Within HSE06@PBE, layered hexagonal aluminum nitride is found to have a theoretical E_gap of 4.52 eV. In experiments on AlN (wurtzite, P63mc), the band gap is 6.0 eV (300 K). Within LDA, B2TaNbO8 (I-4m2) (uniaxially strained by +2% along [110], zero transverse strain) is found to have a theoretical E_gap of 2.93 eV. SiO2 (P6222) (-1% biaxial strain in the (0001) plane) was studied in PBE, where its theoretical E_gap equals 6.18 eV. In experiments on unstrained SiO2 (phase not stated), the band gap is 9.0 eV (300 K). Sc2Ni2SnTe (R3m) (9 GPa) was studied in PBEsol, where its theoretical E_gap equals 0.21 eV. Within WC, ZrTiSi2 (Pmmm) (16 GPa) is found to have a theoretical E_gap of 0.00 eV. cubic perovskite lead metastannate (Pm-3m) was studied in HSE06, where its theoretical E_gap equals 3.09 eV. Experiment gives PbSnO3 (Fd-3m) a band gap of 2.8 eV (powder, UV-vis diffuse reflectance). Within HSE06, GeSb2Se2Te2 (Pmm2) (remark: doubtful: the step to a band edge, which was taken from another method's bands, may not hold here) is found to have a theoretical E_gap of 0.31 eV. Nb3AsP2 (Cc) was studied in LDA, where its theoretical E_gap equals 0.00 eV. CdZn2O3 (Imm2) (+1.5% (001) biaxial strain) was studied in HSE06@PBE, where its theoretical E_gap equals 1.66 eV. Within GLLB-SC, ZnTe (zinc telluride) (P63mc) is found to have a theoretical E_gap of 1.78 eV. Experiment gives ZnTe (phase not stated) a band gap of 2.25 eV (direct, mainly room-temperature values). cubic perovskite strontium cobaltite was studied in LDA, where its theoretical E_gap equals 0.00 eV. Ag2InGaO4 (P2/m) was studied in GW (G0W0@PBEsol), where its theoretical E_gap equals 1.49 eV.